TiRu6Al5(0 1 0) slab (Cmmm, #65), film 12.7 angstroms in thickness | r²SCAN+SOC (remark: doubtful: it includes the strain energy of another functional's geometry) | surface energy per unit area: 2.42 J m-2
WMo2S6, Sc-on-W substitution in a sheet, 1 out of 4 | GAM | calculated largest gap near E_F: 0.825 eV | calculated E_LUMO − E_HOMO: 0.000 eV
TbAg2Si2 (I4/mmm, #139) | SevenNet-0 (machine-learned potential) | V/N: 18.8 Å³/atom [observed: volume = 18.29 Å³/atom (diffraction)]
Ba2TeH2 (I4/mmm, #139) | PBEsol | elastic stiffness coefficient c33: 41.23 GPa | elastic stiffness coefficient c44: 18.05 GPa | polycrystalline Poisson's ratio ν (Hill average): 0.271 | polycrystalline longitudinal sound velocity: 3.313 km/s | transverse elastic wave velocity in the polycrystal: 1.856 km/s | Debye temperature (elastic): 208.7 K
InGa5Al2N8 (P-4m2, #115), S-on-N substitution (next to 1 Al and 3 Ga), 1 out of 16 | r²SCAN+D4 (remark: doubtful) | substitution energy: 2.07 eV
CrTiSiN(11-20) slab (R3m, #160), film 8.7 angstroms in thickness | r2SCAN | DOS near E_F (about ±0.2 eV): 0.490 states/eV per atom | spin polarization near the Fermi level: 6.30 %
Mg6LaCu2 (P4/mmm), Cd substituting for Mg (site 2 of 3), 1 in 24 | PBEsol | DOS near E_F (about ±0.4 eV): 0.541 states/eV per atom
Zr2MoB6 (P6/mmm, #191), Hf-on-Zr substitution, 1 out of 12 | LDA (remark: doubtful: it includes the strain energy of another functional's geometry) | substitution energy: -0.04 eV
WPt12 (Im-3, #204) | HSE06 | calculated band gap: 0.00 eV
Al3Ga5As7Sb (Pm, #6) | r2SCAN | V/N: 23.6 Å³/atom
Sr3CaO4 (Cmmm, #65) | HSE06 | lattice parameter a: 7.174 Å | b: 10.14 Å | unit-cell edge length c: 3.585 Å
Ti3FeRh2(1 0 1) slab (P4/mmm, #123), film 5.6 angstroms in thickness | PET-OMat-S (machine-learned potential) | surface energy per unit area: 2.14 J m-2
Mg2Ir3Sb (P-3m1) | MS0 | calculated band gap: 0.00 eV
KSrBr3 (R-3), neutral Br vacancy, 30-atom cell, from the pure elements | r²SCAN+rVV10 (remark: doubtful: it includes the strain energy of another functional's geometry) | energy of formation: 4.65 eV
SrMgZn2Ge2, (11-20)-oriented film, ~9 Å thick, indexed on the ordered crystal's axes, outermost Zn replaced by Ag | LDA | DOS near E_F (about ±0.2 eV): 0.436 states/eV per atom
YAu4 (C2/m, #12), Ag-on-Au substitution, 1 out of 24 | HSE06 | DOS near E_F (about ±0.4 eV): 0.239 states/eV per atom
Cs2KRhF6(1 1 0) slab (Fm-3m, #225), film 6.4 angstroms in thickness | HSE06 | EA: 1.37 eV
SnGeSi4 (P-3m1, #164), In-on-Sn substitution, 1 out of 6 | HSE06 | DOS near E_F (about ±0.4 eV): 0.060 states/eV per atom
Zn2SeTe (P1, #1) | r2SCAN | calculated largest gap near E_F: 1.567 eV | calculated E_LUMO − E_HOMO: 1.567 eV [observed: ZnSe0.5Te0.5 (alloy, F-43m): band gap = 2.12 eV]
Ti3Al7(1 1 0) slab (C2/m, #12), film 7.5 angstroms in thickness | LDA | DOS near E_F (about ±0.2 eV): 0.541 states/eV per atom
Y5Fe2(0 0 1) slab (C2/c, #15), film 10.3 angstroms in thickness | r2SCAN | mean distance to the closest neighbouring atom: 2.599 Å | slab thickness d between the centres of the outermost atoms: 9.152 Å | shortest interatomic distance: 2.341 Å
LaAu2AgAl2(10-10) slab (P-3m1, #164), film 11.5 angstroms in thickness | PBEsol | surface energy per unit area: 1.43 J m-2
SrCr2As2 (I4/mmm), neutral H interstitial, 25-atom cell | vdW-DF-C09 (remark: not the ground state) | DOS near E_F (about ±0.4 eV): 0.696 states/eV per atom | spin polarization near the Fermi level: -6.93 % | total magnetization of the cell: 23.78 μ_B | highest spin magnetic moment among all atomic sites: 2.536 μ_B
BaCaCdPAs (Cmc21), (100) surface, 4.4 Å film | HSE06 | ionization potential: 2.89 eV
BaSrZn6In (P3m1) | SevenNet-l3i5 (machine-learned potential) | Debye temperature (elastic): 144.2 K
Sc5O2 (P-1, #2), neutral Sc-site vacancy (site 3 of 3), 28-atom supercell | HSE06 | DOS near E_F (about ±0.4 eV): 0.633 states/eV per atom
PdPtCu5 (Cm, #8) | EAM (force field) | V/N: 12.7 Å³/atom
Ti2TaAl9 (P-1, #2), Zn-on-Al substitution (site 3 of 4), 1 out of 18 | r2SCAN | substitution energy: 0.52 eV
ScMnPt2 (P4/mmm, #123), neutral Mn-site vacancy, 32-atom supercell | PBEsol | DOS near E_F (about ±0.4 eV): 0.471 states/eV per atom | spin polarization near the Fermi level: -69.41 % | total magnetization of the cell: 27.72 μ_B | highest spin magnetic moment among all atomic sites: 3.829 μ_B
ScAu2AgGa2 (P-3m1), Zr substituting for Sc, 1 in 6 | r²SCAN+SOC (remark: doubtful: it includes the strain energy of another functional's geometry) | substitution energy: 0.53 eV
In8P3As2Sb3 (Cm, #8) | vdW-DF2 | calculated E_LUMO − E_HOMO: 0.000 eV
Cu2HgSnSe3Te (Cm, #8), neutral Sn-site vacancy, 32-atom cell, chemical potentials of the pure elements | PET-OMAD-S (machine-learned potential) | energy of formation: 2.31 eV